Simulation summary

Q: What does AM05 give for CsZn2I5 [C2]?
A: The enthalpy of formation is -0.96 eV atom⁻¹.

As measured, Al3Hf2Zn3 (alloy, Pm-3m) has a formation enthalpy of -360.8 kJ/mol, or -0.4674 eV/atom (300 K, direct drop calorimetry).
Q: What does PET-MAD-S 1.6 (machine-learned potential) give for Al₃Hf₂Zn₃ [Pmmm]?
A: The enthalpy of formation is -0.39 eV atom⁻¹.

Q: What does r2SCAN give for GaKTe₂ [Cccm]?
A: The enthalpy of formation is -0.78 eV atom⁻¹.

Task: estimate the HSE06 result for F₆Na₃Sc [Fm3̄m].
Answer: enthalpy of formation -3.31 eV atom⁻¹